[DD-RSH-CAM] cubic LaAlF6 [Fm-3m], +2% uniaxial strain along [110]: computed E_g (direct) = 14.05 eV
[r²SCAN] monoclinic CuZnGaSe3 [Cm]: computed VBM–CBM gap = 0.0 eV
[TM] orthorhombic Sr3SiSe [Imma]: m_e* = 0.19 m₀
[GGA-PBEsol] triclinic CuFeBr2I2 [P1]: enthalpy of formation = -0.5 eV atom⁻¹
[r²SCAN] orthorhombic Ru3PtAl4 [Pmmm]: computed VBM–CBM gap = 0.0 eV
[BEEF-vdW] monoclinic Lu6As3Sb2Bi [C2/m]: density of states within about 0.4 eV of the Fermi energy = 0.157 states/eV per atom
[MACE-MPA-0 (machine-learned potential)] hexagonal Zr4C2PSe [P-6m2]: wavenumber of the lowest-lying optical phonon at the Brillouin zone centre (negative if imaginary) = 89.10 cm-1
[HSE12s] orthorhombic BaCuO2 [Cmmm]: cell volume per atom = 15 Å3/atom
[r²SCAN] Mn2GeBr6 [P-31m], P-31m order with 67% unlike pairs: largest atomic spin magnetic moment = 4.409 Bohr magnetons
[r²SCAN] orthorhombic SrRuSe3 [Pnma]: enthalpy of formation = -0.9 eV atom⁻¹
[HSE06] AgF, two-dimensional crystal: computed E_g (direct) = 3.165 eV
[r²SCAN] cubic TaIr2 [Fd-3m]: density of states within about 0.2 eV of the Fermi energy = 1.161 states/eV per atom, arithmetic mean of the Voigt and Reuss shear moduli = 136.2 GPa, modulus of elasticity (Hill average) = 357.7 GPa, elastic stiffness coefficient c11 = 455.1 GPa, elastic stiffness coefficient c12 = 250.9 GPa, elastic stiffness coefficient c44 = 165.2 GPa
[r²SCAN] HfN [P63/mmc], -0.75% uniaxial strain along [0001]: density of states within about 0.2 eV of the Fermi energy = 0.243 states/eV per atom, strain energy = 1.074 meV per atom, tension-positive uniaxial stress = -4.134 GPa
[rev-vdW-DF2] trigonal SnI2O3S2 [P3121]: cell volume per atom = 26 Å3/atom
[HSE06+D3(BJ)] C18H8N4O2 [P21/c], at 4 GPa: cell volume per atom = 8 Å3/atom [expt.: C18H8N4O2 (P21/c) at ambient pressure: volume 10.16 Å³/atom (296 K, diffraction)]
[r²SCAN] hexagonal Ag2UF6 [P-62m]: largest atomic spin magnetic moment = 1.693 Bohr magnetons